Simulation summary

Within DD-r2SCANH, CsRb2Ir3O6 [Cm, No. 8] is found to have a calculated minimum vertical band gap of 3.885 eV.
Within DFT-r2SCAN, Cs2TiSe3 [Cmcm, No. 63] is found to have a calculated minimum vertical band gap of 1.232 eV.
In4AlN5 [I-4m2] was studied in DFT-HSE06, where its calculated minimum vertical band gap equals 1.047 eV.
MgCd2HgSSe3 [Pm, No. 6] was studied in B3PW91, where its calculated minimum vertical band gap equals 1.740 eV.
Ag2HgSiSe4 [I-42m, No. 121] (under +2.25% shear between [110] and [001]) was studied in DFT-HSE06, where its calculated minimum vertical band gap equals 0.996 eV, its strain energy E_s equals 0.860 meV per atom and its shear stress σ_s equals 0.459 GPa.
Within GW (G0W0 from PBE), Al3P2As [I-4m2, No. 119] is found to have a calculated minimum vertical band gap of 2.591 eV.
Na2LiTlI4 [Cmmm, No. 65] (+1% equibiaxial strain in (010)) was studied in DFT-HSE06, where its calculated minimum vertical band gap equals 4.103 eV.
B2NP [I-42d, No. 122] (at 3 gigapascals) was studied in DFT-r2SCAN, where its calculated minimum vertical band gap equals 2.722 eV.
Within HSEsol, MgCdZnO3 [P-3m1, No. 164] (uniaxial [0001] strain of -1%) is found to have a calculated minimum vertical band gap of 2.638 eV.
Within DD-RSH-CAM, Rb4ClBr3 [Pm-3m] (+1.2% uniaxial strain along [110]) is found to have a calculated minimum vertical band gap of 7.867 eV.
Within PBEsol+D3(BJ), BiOF [R-3m, No. 166] is found to have a calculated minimum vertical band gap of 2.851 eV. As measured, BiOF (matlockite (PbFCl) type, P4/nmm) has a band gap of 3.6 eV.
SrNiSeO6 [P312, No. 149] was studied in DFT-PBEsol, where its calculated minimum vertical band gap equals 1.104 eV.
Within DFT (LDA), Zn2CdTeO6 [R3] is found to have a calculated minimum vertical band gap of 1.091 eV.
Within DSH, ilmenite-type ZnGeO3 [R-3] (+2.4% biaxial strain in the (0001) plane) is found to have a calculated minimum vertical band gap of 5.237 eV.
Within GW (G0W0 from r2SCAN), PdCdF6 [R-3, No. 148] is found to have a calculated minimum vertical band gap of 4.905 eV.
Within HISS+SOC, Ca4GeTe5 [I4, No. 79] is found to have a calculated minimum vertical band gap of 2.812 eV.
PNO [Cc, No. 9] (-1.5% equibiaxial strain in (001)) was studied in HSE12s, where its calculated minimum vertical band gap equals 7.593 eV.
Within DFT-HSE06, NaLuS2 [R-3m, No. 166] (-3% equibiaxial strain in (0001)) is found to have a calculated minimum vertical band gap of 4.006 eV.
In2GaAsSb2 [P-4m2, No. 115] (at 2 gigapascals) was studied in DFT-HSE06, where its calculated minimum vertical band gap equals 0.406 eV.
C6N6O3 [P63/m, No. 176] (at 4 gigapascals) was studied in DD-r2SCANH, where its calculated minimum vertical band gap equals 4.220 eV.
GaRhF6 [R-3, No. 148] (using the InRhF6 cell parameters) was studied in DFT-HSE06, where its calculated minimum vertical band gap equals 3.377 eV.
Within DFT (LDA), Sc2AlGaN4 [C2/m] (-1.2% biaxial strain in the (001) plane) is found to have a calculated minimum vertical band gap of 1.540 eV.
Within PBEsol+D3(BJ), CdZn3Se4 [R3m] is found to have a calculated minimum vertical band gap of 0.705 eV. Measurements on CdZn3Se4 (alloy, F-43m) find a band gap of 2.46 eV (film, 15 K, photoluminescence).
Within DFT-HSE06, Pb3SnO6 [R-3, No. 148] (uniaxial [11-20] strain of +1%) is found to have a calculated minimum vertical band gap of 2.429 eV.